formula & space group & system & method & remark & volume [Å³/atom] & experimental value \\
\hline
MnSnNi10 & C2/m & - & DFT (r2SCAN) & - & 11 & - \\
Zr2PtS6 & P-3m1 & - & r²SCAN+D3(BJ) & - & 21 & - \\
TiNi4Ga & Cmmm & - & HSEsol & - & 12 & - \\
TiAg & Pm-3m & - & TPSS & - & 17 & TiAg (P4/mmm): volume = 17.17 Å³/atom (diffraction) \\
Hf6MoW2Pd3 & Cmmm & - & DFT-PBEsol & doubtful: it relaxed to a cell whose proportions differ from the given one's by over 8% & 18 & - \\
SnSiO4 & I-4 & -2.4% uniaxial strain along [100] & N12 & - & 18 & - \\
Zr3GeO8 & I-42m & - & MS0 & - & 11 & volume = 10.91 Å³/atom (diffraction) \\
CdIn2O4 & P-42m & - & PET-OMAD-S (machine-learned potential) & - & 17 & CdIn2O4 (Fd-3m): volume = 13.75 Å³/atom (diffraction) \\
ordered Si0.5Sn0.5 & Imm2 & -1.5% uniaxial strain along [001] & DFT (r2SCAN) & - & 28 & - \\
antiperovskite Sc3BPb & - & - & DFT-PBEsol & - & 20 & volume = 19.75 Å³/atom (diffraction) \\
Cd8S2Te3Se3 & P1 & - & DFT (r2SCAN) & - & 30 & - \\
Mg5CdTe6 & P31m & - & DFT-PBEsol & - & 34 & - \\
SrMgAl4 & P6/mmm & -2% uniaxial strain along [11-20] & SCAN & - & 22 & - \\
LaYCuZn & F-43m & - & mBEEF & - & 24 & - \\
TiRhAu & C2/c & - & DFT (r2SCAN) & - & 16 & - \\
magnesium thioaluminate & P-42m & - & HSE12 & - & 22 & MgAl2S4 (Pnma): volume = 19.10 Å³/atom (diffraction) \\
Ti5Co & Cmmm & - & DFT-PBEsol & - & 15 & - \\
Ag2CdSnS3Se & Cm & - & vdW-DF3-opt1 & - & 25 & - \\
BaScP & P4/nmm & - & DFT-PBEsol & - & 30 & - \\
AlB4N5 & I-4 & at 8 GPa & GFN1-xTB (tight binding) & - & 7 & - \\
TiZrIn & I4mm & - & N12 & - & 20 & - \\
Ca2Pd3Si & R-3m & - & hybrid DFT (HSE06) & - & 18 & - \\
Ca3Lu4O9 & R32 & - & MACE-MPA-0+D3(BJ) (machine-learned potential) & - & 14 & - \\
WAl & P4/mmm & - & AM05 & - & 15 & - \\